Computed values

1. FeTi2S4 (space group C2/m), +1% biaxial strain in the (001) plane: LDA V/N 14.5 Å^3/atom
2. cubic tin(IV) oxide (space group Pa-3, cubic), at 8 GPa: MACE-MPA-0 (machine-learned potential) V/N 11.0 Å^3/atom [expt.: SnO2 (P42/mnm) at ambient pressure: volume = 11.97 Å³/atom (diffraction)]
3. CdPbSe2 (space group P-4m2): PBE V/N 34.9 Å^3/atom
4. matlockite-type SrFCl (space group P4/nmm, tetragonal): PBEsol V/N 19.4 Å^3/atom [expt.: volume = 19.74 Å³/atom (diffraction)]
5. Nd₂V₂O₇ (space group Fd-3m, cubic), under biaxial strain of -3% in the (001) plane: PBEsol V/N 11.3 Å^3/atom
6. HfSnS₄ (space group P-3m1, trigonal), at 0.5 GPa: PBE+D3(BJ) V/N 21.7 Å^3/atom
7. Hg₂ZnTe₃ (space group Imm2, orthorhombic), under uniaxial strain of +3% in the [010] direction: CHGNet 0.3.0 (machine-learned potential) (remark: doubtful: it relaxed to a cell whose proportions differ from the given one's by over 8%) V/N 34.1 Å^3/atom
8. 3C-carborundum (space group F-43m, cubic), under biaxial strain of -2% in the (111) plane: PBEsol V/N 10.0 Å^3/atom [expt.: unstrained SiC (F-43m): volume = 10.35 Å³/atom (diffraction)]